At the r²SCAN level, ScNb2Pd (P4/mmm, tetragonal) shows a calculated band gap of 0.0 eV.
According to r²SCAN+U, CrBF6 (P-1, triclinic) has a calculated band gap of 3.5 eV.
At the HSE06 level, Ag2Se (C2/m, monoclinic) shows a calculated band gap of 2.2 eV. In the lab, Ag2Se (P212121) shows a band gap of 0.15 eV.
According to HSE06, Rb3S2F (P63/m) has a calculated band gap of 2.9 eV.
According to r²SCAN, Ti3B5C (P-62m) has a calculated band gap of 0.0 eV.
At the r²SCAN+rVV10 level, HfGe4Bi5 (Pmm2, orthorhombic) shows a calculated band gap of 0.0 eV.
At the HSE06 level, stishovite (SiO2) (P42/mnm) shows a calculated band gap of 7.7 eV. In the lab, it shows an optical gap of 8.75 eV (single crystal, 290 K, optical absorption threshold).
According to r²SCAN, Ti7CrAl24 (P4/mmm, tetragonal) has a calculated band gap of 0.0 eV.
According to HSE06, La2Tc3O9 (C2/c, monoclinic) has a calculated band gap of 2.7 eV.
According to r²SCAN+rVV10, Cs2TlNiCl6 (P4/mmm, tetragonal) has a calculated band gap of 0.0 eV.
At the r²SCAN level, V3S4 (Pnnm, orthorhombic) shows a calculated band gap of 0.1 eV.
At the r²SCAN+rVV10 level, CuC5 (R-3m, rhombohedral) shows a calculated band gap of 0.0 eV.
According to r²SCAN, Ta6GeBi (P4/nmm, tetragonal) has a calculated band gap of 0.0 eV.
According to r²SCAN, Fe3CoCuAl5 (Pm, monoclinic) has a calculated band gap of 0.0 eV.
At the HSE06 level, YMnAsTe (Pmmn) shows a calculated band gap of 0.7 eV.
According to r²SCAN, Fe2AlSn (Pmn21, orthorhombic) has a calculated band gap of 0.0 eV.
At the r²SCAN level, NbGe2 (Fddd, orthorhombic) shows a calculated band gap of 0.0 eV. In experiments on NbGe2 (P6222), the band gap is 0 eV (a metal, no gap).
At the r²SCAN level, Mo3Al4B2 (P-3m1, trigonal) shows a calculated band gap of 0.0 eV.
At the HSE06 level, LiBe4P3 (I4mm, tetragonal) shows a calculated band gap of 1.1 eV.
According to r²SCAN+rVV10, SnIrO4 (P21/c, monoclinic) has a calculated band gap of 0.0 eV.
At the HSE06 level, Fe2Se3 (Cmc21, orthorhombic) shows a calculated band gap of 1.4 eV.
According to r²SCAN+rVV10, AlCrO4F (P4122, tetragonal) has a calculated band gap of 2.6 eV.
At the HSE06 level, defect chalcopyrite CdGa2Se4 shows a calculated band gap of 2.4 eV. Experiment gives CdGa2Se4 (I-4) a band gap of 2.43 eV (single crystal, photoelectric measurements).
At the PBEsol level, K3BaNb2Mo2O12 (Fdd2, orthorhombic) shows a calculated band gap of 0.0 eV.